{"formula": "orthorhombic MgZrTiO5", "sg": "Cmc2_1, #36", "case": "Sb replacing Ti, substitution level 1/6", "xc": "WC", "net spin moment of the cell [μB]": 1, "largest spin moment on one atom [μB]": 0.245}
{"formula": "SrGaSi", "sg": "P-6m2", "case": "(11-20) surface, 22.9 Å film", "xc": "GGA-PBEsol", "work function [eV]": 3.78}
{"formula": "hexagonal MgCuAs (10-10)", "sg": "P6_3mc, #186", "case": "thickness t = 10.6 Å", "xc": "r²SCAN", "calculated band gap [eV]": 0.00}
{"formula": "Cr3Si-type Nb3Al", "case": "Pt replacing Al, doped with 25% platinum", "xc": "GGA-PBEsol", "density of states within about 0.4 eV of the Fermi level [states/eV per atom]": 1.036}
{"formula": "hexagonal NbPtCu (11-20)", "sg": "P-6m2, #187", "case": "thickness t = 6.5 Å", "xc": "r²SCAN+SOC", "remark": "doubtful: it includes the strain energy of another functional's geometry", "surface energy [J/m²]": 2.37}
{"formula": "triclinic CuWO4", "sg": "P-1", "case": "(100) surface, 13.9 Å film", "xc": "PBEsol+DMFT", "remark": "not the ground state", "largest lasting moment of a d shell in the paramagnet [μB]": 0.946, "largest instantaneous moment of a d shell [μB]": 0.995}
{"formula": "orthorhombic Ta2Pd (010)", "sg": "Fmmm, #69", "case": "thickness t = 12.8 Å", "xc": "optB88-vdW", "remark": "doubtful: it includes the strain energy of another functional's geometry", "surface energy [J/m²]": 2.48}
{"formula": "rhombohedral Sc4Au2CuGa", "sg": "R-3m, #166", "xc": "LDA (VWN)", "calculated band gap [eV]": 0.00}
{"formula": "rhombohedral Ta6Zn7 (10-11)", "sg": "R-3m, #166", "case": "thickness t = 8.5 Å", "xc": "r²SCAN+SOC", "work function [eV]": 4.14}
{"formula": "monoclinic KRb5Br6", "sg": "Cm, #8", "xc": "GGA-PBEsol", "longitudinal speed of sound in a polycrystal [km/s]": 2.602, "transverse speed of sound in a polycrystal [km/s]": 1.401, "elastic Debye temperature [K]": 137.1}
{"formula": "monoclinic MgSc6HfO12", "sg": "C2, #5", "case": "neutral Hf-on-Sc antisite (site 2 of 4), 40-atom host supercell", "xc": "HSE", "mean outward shift of the defect site's first shell of neighbours [Å]": 0.032, "largest shift of a host atom [Å]": 0.167}
{"formula": "tetragonal MgTl2SnS4", "sg": "I-42m, #121", "case": "Bi replacing Sn, substitution level 1/4", "xc": "r²SCAN+rVV10", "remark": "doubtful: it includes the strain energy of another functional's geometry", "substitution energy [eV]": 1.78}
{"formula": "tetragonal FeIn2S4", "sg": "I-42m, #121", "experimental value": "FeIn2S4 (alloy, Fd-3m): band gap = 1.45 eV (80 K, optical transmission)", "xc": "HSE", "remark": "doubtful", "calculated band gap [eV]": 1.53}
{"formula": "orthorhombic Ca2CuZn4Ge3", "sg": "C222, #21", "case": "As replacing Ge (4-fold site), substitution level 1/9", "xc": "HSE", "substitution energy [eV]": -0.33}
{"formula": "orthorhombic SrCaAuAl", "sg": "Amm2, #38", "xc": "SevenNet-0 (machine-learned potential)", "remark": "without LO-TO splitting", "highest zone-center phonon frequency [cm⁻¹]": 226}
{"formula": "trigonal TiMoSe3Te", "sg": "P3m1, #156", "case": "P replacing Se (site 2 of 3), substitution level 1/12", "xc": "r²SCAN+rVV10", "lattice constant a [Å]": 3.463, "lattice constant c [Å]": 12.98, "mean distance from the doped site to its 3 nearest neighbours [Å]": 2.387, "change in volume per atom [%]": -0.602}